First-principles data

formula; symmetry; system; method; remark; work function φ [eV]; lab value
HfTe2; P-3m1; sheet, 4 layers; SCAN; -; 4.85; -
CrB; -; slab cut parallel to the (001) plane, with a thickness of about 9 Å; DFT-r2SCAN; doubtful; 4.91; -
graphite (C); No. 194; 2D sheet, 2-layer slab; HSEsol; doubtful; 4.40; C (P63/mmc): work function = 4.8 eV (film, 7 layers, Kelvin probe force microscopy in ultra-high vacuum)
FeCo; -; slab cut parallel to the (110) plane, approx. thickness 8 Å, Al instead of the outermost Co; DFT-PBEsol; -; 4.54; -
PdNi; C2/m; (001) surface, 17.3 Å film; DFT (LDA); -; 5.20; -
InAlNSb; No. 156; (11-20) slab, t_film = 9.7 Å; DFT-PBEsol; -; 4.41; -
orthorhombic PtSi; -; (010) slab, t_film = 5.5 Å; DFT-PBE; -; 4.79; PtSi (Pnma): work function = 5.4 eV (approximate mid-value of reported values)
MoN; No. 139; (110) slab, t_film = 8.0 Å; DFT-PBE; -; 3.83; MoN (phase not stated): work function = 5.33 eV (capacitor top electrode material)
WP; No. 187; (11-20) slab, t_film = 9.6 Å; DFT-PBEsol; -; 4.77; -
Ir3Rh; No. 12; (010) slab, t_film = 6.8 Å; DFT-PBEsol; -; 4.79; -
YB2; -; (11-20) film, about 12 Å thick, with Hf for the outermost Y; DFT-PBEsol; -; 4.16; -
simple cubic Ge; -; (001) slab, t_film = 10.8 Å; DFT-r2SCAN; -; 4.25; Ge (Fd-3m): work function = 4.77 eV ((001) face)
MnFeNi; No. 107; (110) slab, t_film = 5.2 Å; DFT-PBEsol; -; 4.50; -
VTaC2; No. 123; (110) slab, t_film = 6.5 Å; DFT-PBEsol; -; 3.83; -
Ni3S2; -; slab cut parallel to the (10-11) plane, with a thickness of about 12 Å; AM05; -; 4.30; -
Sn3Se2Te; Immm; (100) surface, 6.5 Å film; DFT-PBE; -; 4.31; -
Zr4CAs4; No. 139; (100) slab, t_film = 7.0 Å; DFT-PBE; -; 4.23; -
L11 CoPt; R-3m; (10-10) surface, 4.6 Å film; DFT-PBEsol; -; 5.18; -
Ti2CN; No. 59; (001) slab, t_film = 6.0 Å; DFT-r2SCAN; -; 3.97; -
Fe2CoNi; No. 8; (010) slab, t_film = 5.0 Å; DFT (LDA); -; 4.20; -
Co; No. 225; (111) slab, t_film = 6.1 Å; WC; -; 5.13; Co (fcc, Fm-3m): work function = 5 eV
NbAs; No. 109; (100) slab, t_film = 5.2 Å; DFT-PBE; -; 4.54; -
Fe3CoB2; No. 42; (110) slab, t_film = 7.2 Å; DFT-PBE; -; 4.33; -
AuCuCd2Pb2; F222; (110) surface, 7.1 Å film; DFT-PBE; -; 3.95; -
NbP; No. 187; (11-20) slab, t_film = 8.3 Å; DFT-PBEsol; -; 3.94; -
PbSi2Ge3; No. 44; (010) slab, t_film = 18.3 Å; DFT-PBEsol; -; 4.68; -
Ta2WSi6; No. 21; (001) slab, t_film = 6.5 Å; DFT-PBE; -; 4.05; -
Pd; -; slab cut parallel to the (311) plane, approx. thickness 10 Å, Fe instead of the outermost Pd; DFT-PBEsol; -; 4.30; -
PtTe2; -; (10-10) film, about 14 Å thick, with S for the outermost Te; optB88-vdW; -; 5.70; -
Hf2TiC3; No. 71; (001) slab, t_film = 9.6 Å; DFT-r2SCAN; -; 3.25; -
Mo2Ni3P; No. 194; (10-10) slab, t_film = 8.1 Å; DFT-PBEsol; -; 4.82; -
WTiC2; No. 166; (10-10) slab, t_film = 3.5 Å; DFT (LDA); -; 4.21; -